Calculated properties

Compound & Symmetry & observed & Theory & Remark & Result \\
\hline
MnO & Cmc21 & MnO (Fm-3m): ordered moment = 4.892 μB (for Mn, bulk) & r2SCAN+U & - & largest atomic magnetic moment 4.00 μ_B; saturation magnetic polarisation J$_s$ 0.00 T; ferromagnetic stabilization energy relative to the lowest competing magnetic order -167 meV per magnetic atom \\
UAsTe & #129 & UAsTe (I4/mmm): ordered moment = 1.59 μB (for U, at liquid helium temperature, by neutron diffraction), saturation moment per atom = 0.43 μB (magnetization) & PBE & - & largest atomic magnetic moment 2.19 μ_B; saturation magnetic polarisation J$_s$ 0.37 T; Fermi-level spin polarization magnitude 89 %; ferromagnetic stabilization energy relative to the lowest competing magnetic order 2 meV per magnetic atom \\
Rb$_2$CuPdCl$_6$ & #4 & - & r2SCAN+rVV10 & - & largest atomic magnetic moment 0.58 μ_B; saturation magnetic polarisation J$_s$ 0.04 T; ferromagnetic stabilization energy relative to the lowest competing magnetic order 0.0 meV per magnetic atom \\
Cs$_3$Fe$_2$O$_4$ & #71 & - & r2SCAN+rVV10 & - & largest atomic magnetic moment 3.28 μ_B; saturation magnetic polarisation J$_s$ 0.00 T; ferromagnetic stabilization energy relative to the lowest competing magnetic order -178 meV per magnetic atom \\
La2Ti2Sb2O3 & I4/mmm & - & r²SCAN & the magnetic order is undecided & largest atomic magnetic moment 0.39 μ_B; saturation magnetic polarisation J$_s$ 0.08 T; Fermi-level spin polarization magnitude 9 %; ferromagnetic stabilization energy relative to the lowest competing magnetic order 0.2 meV per magnetic atom \\
CsMnTcF$_6$ & #74 & - & r²SCAN & - & largest atomic magnetic moment 4.15 μ_B; saturation magnetic polarisation J$_s$ 0.00 T; ferromagnetic stabilization energy relative to the lowest competing magnetic order -25 meV per magnetic atom \\
ThMnOsGe$_2$ & #119 & - & r²SCAN & - & largest atomic magnetic moment 3.40 μ_B; saturation magnetic polarisation J$_s$ 0.00 T; Fermi-level spin polarization magnitude 0.0 %; ferromagnetic stabilization energy relative to the lowest competing magnetic order -59 meV per magnetic atom \\
Ca$_2$MnTeO$_6$ & #225 & - & r2SCAN+U & - & largest atomic magnetic moment 4.07 μ_B; saturation magnetic polarisation J$_s$ 0.00 T; ferromagnetic stabilization energy relative to the lowest competing magnetic order -54 meV per magnetic atom \\
Lu2Y2Pu & R-3m & - & PBE & - & largest atomic magnetic moment 5.35 μ_B; saturation magnetic polarisation J$_s$ 0.00 T; Fermi-level spin polarization magnitude 0.0 %; ferromagnetic stabilization energy relative to the lowest competing magnetic order -43 meV per magnetic atom \\
Cu3Au-type VPt$_3$ & - & saturation moment per atom = 0.025 μB (4.2 K, high-field magnetization to 150 kOe); VPt3 (phase not stated): ordered moment = 1 μB (for V, 1.7 K, atomically ordered) & PBE & - & largest atomic magnetic moment 1.45 μ_B; saturation magnetic polarisation J$_s$ 0.25 T; Fermi-level spin polarization magnitude 75 %; ferromagnetic stabilization energy relative to the lowest competing magnetic order 39 meV per magnetic atom \\
TaMnFeBe & F-43m & - & r²SCAN & - & largest atomic magnetic moment 3.19 μ_B; saturation magnetic polarisation J$_s$ 0.88 T; Fermi-level spin polarization magnitude 13 %; ferromagnetic stabilization energy relative to the lowest competing magnetic order 57.5 meV per magnetic atom \\
CuRhO(PO4) & C2/c & - & r2SCANh & - & largest atomic magnetic moment 0.72 μ_B; saturation magnetic polarisation J$_s$ 0.00 T; ferromagnetic stabilization energy relative to the lowest competing magnetic order -7 meV per magnetic atom \\
LiCo$_2$BO$_4$ & #121 & - & r²SCAN & - & largest atomic magnetic moment 2.32 μ_B; saturation magnetic polarisation J$_s$ 0.00 T; ferromagnetic stabilization energy relative to the lowest competing magnetic order -64 meV per magnetic atom \\
Cs$_3$NiO$_2$(O$_2$)$_2$ & #12 & - & r2SCAN+U & - & largest atomic magnetic moment 0.78 μ_B; saturation magnetic polarisation J$_s$ 0.00 T; ferromagnetic stabilization energy relative to the lowest competing magnetic order -4 meV per magnetic atom \\
Pr$_8$Mn$_7$GeO$_{24}$ & #2 & - & r2SCAN+U & 4f moments left out & largest atomic magnetic moment 3.94 μ_B; saturation magnetic polarisation J$_s$ 0.70 T; Fermi-level spin polarization magnitude 100 %; ferromagnetic stabilization energy relative to the lowest competing magnetic order 22 meV per magnetic atom \\
cubic VFeSb & - & - & r2SCAN+rVV10 & - & largest atomic magnetic moment 1.57 μ_B; saturation magnetic polarisation J$_s$ 0.00 T; Fermi-level spin polarization magnitude 100 % \\